formula  space group  theory  volume per atom [Å³/atom]  experiment
C2 Gd2 I1 Th1  P$\bar{3}$m1  DFT-r2SCAN  22.2  -
Cl1 Mo1 Nb1 O5  P2$_{1}$  r2SCAN+rVV10  16.1  -
Li3YSb2  P-3m1  DFT-r2SCAN  21.3  -
BiSCl  R-3m  r2SCAN+rVV10  26.1  BiSCl (Pnma): volume = 25.33 Å³/atom (diffraction)
zinc molybdenum sulfide (ZnMo$_{3}$S$_{4}$)  P1  r2SCAN+rVV10  17.5  -
ZnAl2O4 spinel  Fd-3m  PBE0  9.4  volume = 9.46 Å³/atom (diffraction)
rubidium lithium lead chloride RbLi4Pb2Cl13  P1, No. 1  r2SCAN+rVV10  24.2  -
Cs2ZnO2  Ibam  DFT-r2SCAN  22.6  -
cesium palladium platinum sulfide (CsPdPtS$_{3}$)  C2/m  r2SCAN+rVV10  25.0  -
SrLu$_{11}$Ir$_{12}$ intermetallic  Cmmm  DFT-r2SCAN  18.9  -
HfRhAu$_{2}$ intermetallic  Pmmn  DFT-r2SCAN  16.9  -
thallium barium lead fluoride (Tl$_{2}$Ba$_{2}$Pb$_{3}$F$_{12}$)  C2/m  DFT-r2SCAN  20.2  -